2H-carborundum (space group P63mc), (10-10) slab, d_slab = 16.0 Å, hydrogen termination by WC (remark: doubtful: it includes the strain energy of another functional's geometry) => surface energy relative to the bulk and H2 molecules 0.025 J/m²
MoSeTe (space group P-3m1), sheet, 2 layers by HSE06@PBE => electron affinity 4.1 eV
ZrAs (zirconium monoarsenide) (space group Fm-3m), neutral interstitial Zr, in the zirconium-rich limit, using a cell of 32 atoms by DFT-PBE (remark: doubtful: it includes the strain energy of another functional's geometry) => defect formation energy 7.1 eV
WMo2S3Se3 (space group Cm), sheet, 1 layer by PBE+D3(BJ) => cleavage energy 0.5 J/m²
Ga2Al2SbAs3 (space group Cmm2) by DFT-PBE => energy of formation -0.3 eV per atom
ZrSi (zirconium monosilicide), thin (010)-oriented layer, ~8 Å thick, outermost Si replaced by Al by DFT-PBE => mean distance to the nearest neighbour 2.623 Å, height between the outermost atoms 6.202 Å, distance from a replaced site to the nearest atom of the rest of the film 2.602 Å
MoTiN2O2 (space group C2/m), (001) slab, t_film = 12.6 Å by MACE-MPA-0 (machine-learned potential) => surface energy 0.2 J/m²
hafnium titanium nitride (HfTiN) (space group Cmmm), (100) slab, t_film = 7.0 Å by DFT-PBEsol => density of states within about 0.2 eV of the Fermi level 0.706 states/eV per atom
InGaAlN3 (space group Cm), (010) surface, 6.5 Å film by HSE06@PBE => ionization potential 6.3 eV
TiO2 (titanium(IV) oxide) (space group P3221) by SevenNet-l3i5+D3(BJ) (machine-learned potential) => energy of formation -2.9 eV per atom [experiment: TiO2 (phase not stated): formation enthalpy -944.7 kJ/mol (298 K)]
Co-Al compound CoAl5 (space group P2/m), (001) slab, t_film = 19.4 Å by DFT-PBEsol => mean distance to the nearest neighbour 2.580 Å, distance between the film's outermost nuclei 17.78 Å, shortest distance between two atoms 2.511 Å
Al2GaInY2N6 (space group P1) by DFT-PBE => mean distance from In to its 4 nearest neighbours 2.161 Å
δ′-Ti2N (space group I41/amd) by DFT-PBEsol => lattice constant a 4.106 Å, lattice constant c 8.775 Å, density 4.926 g/cm³, mean distance to the nearest neighbour 2.030 Å, shortest distance between two atoms 2.030 Å [experiment: a = 4.226, c = 8.452 Å (tetragonal ordered, annealed at 800 K); Ti2N (P42/mnm): density 4.91 g/cm³ (X-ray density)]
Al6As5Sb (space group P3m1), Sn substituting for As (site 2 of 5), 1 in 20 by DFT-PBE (remark: doubtful: the moment doesn't fit the electron count, so bands are partly filled on this k-mesh) => net spin moment of the cell 0.556 μB, largest spin moment on one atom 0.098 μB
Bi3Sb3Se4Te5 (space group P1), neutral Te-on-Se antisite (next to 1 Bi and 2 Sb), 30-atom supercell by r2SCAN+D3(BJ) => mean outward shift of the defect site's first shell of neighbours 0.034 Å, largest shift of a host atom 0.049 Å
indium gallium arsenide (InGaAs2) (space group P3m1), (11-20) slab, t_film = 4.1 Å by r2SCAN0 => ionization potential 6.4 eV
Si8GeC7 (space group Pm) by DFT-PBEsol (remark: doubtful: it includes the strain energy of another functional's geometry) => energy of mixing from SiGe and SiC in the Pm structure 35.88 meV/atom
GeSi5 (space group P3m1) by HSEsol => computed band gap 1.1 eV
magnesium zinc selenide (MgZnSe2) (space group P3m1), (11-20) slab, t_film = 6.2 Å by HSE06@PBE => ionization potential 6.6 eV
TiS2 (titanium disulphide), P-for-S substitution in a sheet, sublattice concentration 1/24 by DFT-PBE => substitution energy 2.1 eV
Si (elemental silicon) by B3PW91 => computed band gap 1.7 eV [experiment: band gap 1.12 eV (cubic, 298 K)]
hafnium zirconium bromide (HfZrBr8) (space group P2) by PW91 (remark: doubtful: it includes the strain energy of another functional's geometry) => energy of formation -1.6 eV per atom
tungsten molybdenum selenide (WMoSe4) (space group C2/m), ultrathin sheet, 3-layer by PBE+D3(BJ) => mean distance to the nearest neighbour 2.530 Å, height between the outermost atoms 16.15 Å, mean spacing of the layers 6.392 Å
ZnCd3Se2S2 (space group Pmm2) by revTPSS (remark: doubtful: it includes the strain energy of another functional's geometry) => energy of mixing from Cd3ZnSe4 and Cd3ZnS4 in the Pmm2 structure 7.401 meV/atom
quartz (silicon(IV) oxide) (space group P3221) by revPBE (remark: doubtful: it includes the strain energy of another functional's geometry) => energy of formation -2.5 eV per atom [experiment: formation enthalpy -910.9 kJ/mol (low quartz (α-quartz), 298 K)]
indium gallium arsenide (In3Ga5As8) (space group Cm) by MACE-MPA-0 (machine-learned potential) => energy of formation -0.3 eV per atom
omega-titanium by rSCAN => density of states within about 0.4 eV of the Fermi level 0.917 states/eV per atom
magnesium cadmium zinc sulfide (MgCdZn2S4) (space group Cm), (010) slab, t_film = 7.8 Å by DFT (LDA) => electron affinity 4.1 eV
gallium aluminum oxide (GaAlO3) (space group Cc), (010) slab, t_film = 11.2 Å by DFT-PBEsol => computed smallest direct gap 3.084 eV [experiment: GaAlO3 (alloy, R-3c): band gap 6.45 eV (film, XPS energy-loss onset)]
SnGeSeTe (space group R3m) by MS2 (remark: doubtful: it includes the strain energy of another functional's geometry) => energy of formation -0.2 eV per atom
K2BrI (space group P4/mmm), (110) slab, t_film = 11.9 Å by PBE+rVV10L => computed smallest direct gap 3.198 eV
HfNbC2 (space group Pmmn) by DFT-PBE => lattice constant a 3.219 Å, lattice constant b 4.566 Å, lattice constant c 6.451 Å, density 10.35 g/cm³, mean distance to the nearest neighbour 2.262 Å, shortest distance between two atoms 2.248 Å